We ran DFT-r2SCAN on SmCuO2 (space group R-3m) and found that its cell volume per atom is 16 Å³/atom. As measured, SmCuO2 (R-3m) has a volume of 16.51 Å³/atom (diffraction). When Ti2MoTc3 (space group P4/mmm) is calculated with DFT-r2SCAN, the cell volume per atom is 15 Å³/atom. We ran r2SCAN+U on CsCeI4 (space group C2/c) and found that its cell volume per atom is 49 Å³/atom. When Ce2CuBr8 (space group P1) is calculated with r2SCAN+rVV10, the cell volume per atom is 30 Å³/atom. We ran DFT-r2SCAN on Mg5Zn2Sn (space group I4/mcm) and found that its cell volume per atom is 21 Å³/atom. We ran r2SCAN+U on CsTl2NpCl6 (space group P21/c) and found that its cell volume per atom is 36 Å³/atom. When C7H13Cl3HgN2 (space group Cc) is calculated with r2SCAN+rVV10, the cell volume per atom is 12 Å³/atom. When Rb2NaPu3O12 (space group R-3m) is calculated with DFT-r2SCAN, the cell volume per atom is 18 Å³/atom. When HfVInC (space group P-6m2) is calculated with DFT-r2SCAN, the cell volume per atom is 16 Å³/atom. We ran DFT-r2SCAN on ScHf2Rh4Zn (space group R-3m) and found that its cell volume per atom is 16 Å³/atom. We ran r2SCAN+U on CaLaCuGaO5 (space group Cm) and found that its cell volume per atom is 13 Å³/atom. When HfTaCu2Si4 (space group P4mm) is calculated with DFT-r2SCAN, the cell volume per atom is 14 Å³/atom. We ran DFT-r2SCAN on Y4RhAg3 (space group P4/mmm) and found that its cell volume per atom is 23 Å³/atom. When ordered Mg3Ga0.5Al0.5 (space group Amm2) is calculated with DFT-r2SCAN, the cell volume per atom is 21 Å³/atom. When Li3FeRhO5 (space group P-1) is calculated with r2SCAN+U, the cell volume per atom is 9 Å³/atom. When InGaUBr6 (space group P-31c) is calculated with r2SCAN+U, the cell volume per atom is 38 Å³/atom. When Rb2SnF6 (space group P-3m1) is calculated with DFT-r2SCAN, the cell volume per atom is 17 Å³/atom. We ran DFT-r2SCAN on La8Cu2In (space group C2/m) and found that its cell volume per atom is 31 Å³/atom. We ran r2SCAN+U+rVV10 on K4NiBr6 (space group R-3c) and found that its cell volume per atom is 31 Å³/atom. We ran DFT-r2SCAN on TmMo2O7F (space group P2/c) and found that its cell volume per atom is 14 Å³/atom. When Na4LiVI8 (space group Cmmm) is calculated with r2SCAN+U+rVV10, the cell volume per atom is 35 Å³/atom. We ran r2SCAN+rVV10 on Y4AlSe2 (space group Cmcm) and found that its cell volume per atom is 26 Å³/atom. When MgMn2S4 (space group I41/amd) is calculated with DFT-r2SCAN, the cell volume per atom is 19 Å³/atom. We ran r2SCAN+U on CsMoP2O7 (space group P21/c) and found that its cell volume per atom is 15 Å³/atom. We ran DFT-r2SCAN on K2CuP2O7 (space group Pnma) and found that its cell volume per atom is 15 Å³/atom. In the lab, K2CuP2O7 (P-421m) shows a volume of 14.76 Å³/atom (100 K, diffraction). We ran r2SCAN+U on FeP2O7 (space group P21) and found that its cell volume per atom is 14 Å³/atom. We ran r2SCAN+rVV10 on C2H12MoN6O4 (space group P21/m) and found that its cell volume per atom is 9 Å³/atom. We ran r2SCAN+rVV10 on Li2ScInCl6 (space group R-3) and found that its cell volume per atom is 26 Å³/atom. We ran DFT-r2SCAN on TiIrAl (space group P63/mmc) and found that its cell volume per atom is 15 Å³/atom. When La2Pt4In3Si (space group P-4m2) is calculated with DFT-r2SCAN, the cell volume per atom is 22 Å³/atom. We ran r2SCAN+rVV10 on CsK2RuCl8 (space group P2/m) and found that its cell volume per atom is 27 Å³/atom. When Sr2LaInSe4 (space group P2/m) is calculated with r2SCAN+rVV10, the cell volume per atom is 30 Å³/atom.